Cu5PS4Cl2 in Amm2 / GGA-PBEsol (remark: doubtful) / hole mass (harmonic mean over directions) 1.403 m_e
HfPtS3Te in P3m1, trigonal, +4.5% uniaxial strain along [0001] / MN15-L / onset of strong absorption (10 per μm) 1.528 eV / reflectance at 589 nm 35.23 % / refractive index at 589 nm 3.284 / extinction coefficient at 589 nm 1.388 / refractive index at 193 nm 2.314 / extinction coefficient at 193 nm 1.647
Fe3Sn2 in R-3m, rhombohedral, +3% uniaxial strain along [0001], other dimensions held / GGA-PBEsol / mean distance to the nearest neighbour 2.569 Å / shortest distance from Sn to its first shell of neighbours 2.627 Å / longest distance from Sn to its first shell of neighbours 3.032 Å
Co3Pt2Ni3 in R-3m / GGA-PBEsol / net moment 1.0 μB/atom
γ-Li3PO4, +1% biaxial strain in the (010) plane / PET-OMAD-S (machine-learned potential) (remark: without LO-TO splitting) / top optical phonon 1109 cm-1; vs experiment: unstrained Li3PO4 (Pnma): highest zone-centre phonon = 1153 cm⁻¹ (powder, infrared absorption)
LaFe2Pb in P63/mmc, hexagonal / r²SCAN (remark: doubtful) / volume 23 Å³/atom
β-BeO, +1% biaxial strain in the (100) plane / SCAN / onset of strong absorption (10 per μm) 8.703 eV / reflectance at 589 nm 6.343 % / refractive index at 589 nm 1.673 / extinction coefficient at 589 nm 0.000 / refractive index at 193 nm 1.803 / extinction coefficient at 193 nm 0.000; vs experiment: unstrained BeO (hexagonal, P63mc): refractive index = 1.719 (293 K)
Pd2In3 in P-3m1, trigonal / r²SCAN / volume 20 Å³/atom
SnBiO4 in I-4m2 / r²SCAN / energy of formation -1.4 eV/atom
Pb2AlNbO6 in Fm-3m, on the lattice of Ba2AlNbO6 / GGA-PBEsol / mean electron mass 0.57 m_e
antifluorite Mg2C, -2.25% biaxial strain in the (001) plane / GGA-PBEsol / mean electron mass 0.26 m_e
ordered HfSe1.25S0.75 in Pm, monoclinic, Pm order with 50% unlike pairs / HSE06+D3 / volume 25 Å³/atom
CoIn2TiO6 in R3, rhombohedral / PBEsol+DMFT / largest lasting moment of a d shell in the paramagnet 2.846 μB / largest instantaneous moment of a d shell 2.875 μB
CsKSe in P4/nmm, tetragonal, on the lattice of CsTlSe / GGA-PBEsol / mean electron mass 0.27 m_e
FeNi2Ga in P4/mmm, tetragonal, at 7.5 GPa / SevenNet-l3i5 (machine-learned potential) / volume 11 Å³/atom
GaAl4As4Sb in Imm2, orthorhombic, -1.5% biaxial strain in the (001) plane / HSE / theoretical smallest direct gap 1.665 eV / energy relative to the unstrained cell 4.005 meV/atom / mean in-plane stress, positive in tension -1.669 GPa
Ca8Zn6CdSn in Cmmm / optPBE-vdW (remark: doubtful: it includes the strain energy of another functional's geometry) / energy of formation -0.4 eV/atom
ordered Tl2Se2.5Te0.5 in I4/m, tetragonal, at 2 GPa / HSE / density of states within about 0.2 eV of the Fermi level 0.404 states/eV per atom
Ni3Pd3Ga2 in Pmmm, orthorhombic / HSEsol / theoretical band gap 0.0 eV
SrPb3Po4 in Pm-3m, cubic / vdW-DF-C09 / elastic constant C44 11.00 GPa / Poisson's ratio (Hill average) 0.263 / longitudinal speed of sound in a polycrystal 2.836 km/s / transverse speed of sound in a polycrystal 1.609 km/s / elastic Debye temperature 160.1 K
Ta7Mo in I4/mmm, tetragonal / vdW-DF-C09 / density of states within about 0.2 eV of the Fermi level 1.212 states/eV per atom
BaCuGe2 in R-3m / optB88-vdW / density of states within about 0.2 eV of the Fermi level 0.364 states/eV per atom / mean Fermi velocity 6.392 10⁵ m/s
Ga6NP5 in P3m1, trigonal, -1% biaxial strain in the (0001) plane / SCAN+rVV10 / energy relative to the unstrained cell 2.248 meV/atom / mean in-plane stress, positive in tension -2.279 GPa
TiRhCoCd in F-43m, cubic / HISS / density of states within about 0.4 eV of the Fermi level 0.158 states/eV per atom
RbCeS2 in R-3m / B3PW91 (remark: doubtful) / theoretical band gap 2.8 eV
cubic ScPb2TaO6 in Fm-3m, cubic / PET-MAD-S 1.6 (machine-learned potential) / volume 13 Å³/atom
RuFeP2 in P21/m, monoclinic / r²SCAN-L / net moment 0.1 μB/atom
Au2Ag6Bi in Immm / PET-OMAD-S (machine-learned potential) / lowest optical phonon at the zone centre (negative if imaginary) 44.96 cm⁻¹
Sr3Ga3Ge2TaO14 in P321, trigonal, +2% biaxial strain in the (0001) plane / GGA-PBEsol (remark: doubtful) / hole mass (harmonic mean over directions) 2.963 m_e
C14H12O8S4 in P-1, at 3 GPa / LDA / hole mass (harmonic mean over directions) 2.254 m_e
Cs2CrClBr5 in I4mm, tetragonal / r²SCAN / density 4.176 g/cm³ / mean distance to the nearest neighbour 2.715 Å / lattice constant a 7.223 Å / lattice constant c 11.47 Å / mean distance from the Cr site to its 6 nearest neighbours 2.473 Å
Ni5AuCu4Bi2 in Cm / GGA-PBEsol / density of states within about 0.4 eV of the Fermi level 0.621 states/eV per atom